DFT results

Al2CS [R3m], (11-20) surface, 5.2 Å film | HSE | calculated bandgap 0.76 eV
Al₃Ga₃As₄Sb₂ [Cm] | AM05 | hole effective mass m_h* harmonically averaged over directions 0.132 m₀ | alloy formation enthalpy from the Imm2 parent compounds Ga₃As₂Sb and Al₃As₂Sb 3.371 meV per atom
wurtzite InSb(112̄0) [P6₃mc], 4.6 Å slab | HSE03 | conduction band minimum below the vacuum level 3.50 eV [observed: InSb (F-43m): electron affinity 4.59 eV]
HfTiGe₂Si₂ [F222] | LDA | density of states within about 0.4 eV of the Fermi energy 0.358 states/eV per atom
Bi₂SeSI₂ [Pmc2₁] | r²SCAN (remark: doubtful: the cell and its end members may not have kept one structure) | alloy formation enthalpy from the Pnma parent compounds BiSI and BiSeI 3.336 meV per atom
Sn₂GeS₂Se₄, neutral Sn antisite on the Se site (Sn_Se) (site 3 of 4) in a sheet, 27-site supercell | GGA-PBEsol | vertical distance between the top and bottom atoms 3.794 Å | average displacement of first-nearest-neighbor atoms away from the defect site 0.245 Å | maximum host-atom displacement Δr_max 0.601 Å
BaTl₂(112̄0) [P6₃/mmc], 5.2 Å slab | PET-OMAD-S (machine-learned potential) | specific surface energy 0.59 J/m²
RhCuAl₄(100) [I422], 12.1 Å slab | GGA-PBE | E_vac − E_F 4.26 eV